Computed values

TiSc4O8 (C2/m, No. 12), (010) in-plane biaxial strain of -0.75%
functional: DD-r²SCANH
computed Eg (direct): 5.364 eV

Zn2Pb2S3Se (P3m1, No. 156)
functional: DFT (LDA)
computed Eg (direct): 1.177 eV

Sc2CF2 (P-3m1)
functional: rVV10
computed Eg (direct): 1.383 eV

chalcopyrite AgAlSe2 (I-42d), -1% uniaxial strain along [001]
functional: DFT-HSE06
computed Eg (direct): 2.333 eV
E_strained − E_unstrained: 0.236 meV per atom
uniaxial tensile stress (negative in compression): -0.295 GPa
experiment: unstrained AgAlSe2 (I-42d): band gap = 2.7 eV (powder, diffuse reflectance)

Ga2In2Se3Te (Cm, No. 8), (100) in-plane biaxial strain of +1%
functional: TASK
computed Eg (direct): 1.347 eV

GeSi5 (Imm2, No. 44), uniaxial strain ε = -0.75% along [010]
functional: DFT-HSE06
computed Eg (direct): 1.654 eV

SnGe2O6 (Ima2, No. 46)
functional: HISS
computed Eg (direct): 5.475 eV
hole conductivity effective mass (directional harmonic mean): 4.136 mₑ

CdRbClBr2 (P2_1/m, No. 11), (001) in-plane biaxial strain of -0.75%
functional: HISS
computed Eg (direct): 4.909 eV

LaSr2AgSe4 (P2/m, No. 10)
functional: DFT-HSE06
computed Eg (direct): 2.237 eV
hole conductivity effective mass (directional harmonic mean): 0.558 mₑ
G_VRH: 22.51 GPa
polycrystalline Young's modulus (Hill): 58.49 GPa
VRH Poisson's ratio: 0.299
vL (polycrystal): 3.846 km/s

HfTeH2 (R3m)
functional: HSE12s
computed Eg (direct): 1.328 eV
hole conductivity effective mass (directional harmonic mean): 0.254 mₑ

Cu2ZnSnSe4 (I-42m), +2% biaxial strain in the (110) plane, other dimensions held
functional: HISS
computed Eg (direct): 1.091 eV
E_strained − E_unstrained: 8.671 meV per atom
average in-plane normal stress (+ tensile, − compressive): 2.878 GPa
experiment: unstrained Cu2ZnSnSe4 (kesterite, I-4): band gap = 1.0 eV (approximate value)

lithium hexafluoroplumbate (P-31m, No. 162)
functional: DFT-r2SCAN
computed Eg (direct): 4.007 eV